Task: estimate the r²SCAN0 result for lithium orthoborate (No. 14).
Answer: high-frequency dielectric constant ε∞ 2.43

Task: estimate the GGA-PBEsol result for perovskite rubidium cobalt fluoride.
Answer: high-frequency dielectric constant ε∞ 3.43
Experiment gives it an electronic permittivity of 2.18 (infrared reflectivity fit).

Task: estimate the B3LYP result for NaCl-type lithium iodide.
Answer: high-frequency dielectric constant ε∞ 3.64
As measured, it has an electronic permittivity of 3.8 (tabulated).

Task: estimate the revPBE+D3 result for diopside (CaMgSi2O6) (C2/c).
Answer: high-frequency dielectric constant ε∞ 3.01

Q: What does r²SCAN give for anglesite (PbSO4) (Pnma) (on the r2SCAN+D4 structure)?
A: The high-frequency dielectric constant ε∞ is 3.55.

Q: What does HSE give for Ba2ZnWO6 (Fm-3m)?
A: The high-frequency dielectric constant ε∞ is 4.31.

Task: estimate the HSE result for green phase BaHo2CuO5.
Answer: high-frequency dielectric constant ε∞ 4.19

Q: What does r²SCAN give for beta-CdP2 (P43212)?
A: The high-frequency dielectric constant ε∞ is 8.91.
As measured, CdP2 (tetragonal) has an electronic permittivity of 8.1 (single crystal, in the basal plane, 300 K, infrared reflectivity oscillator fit).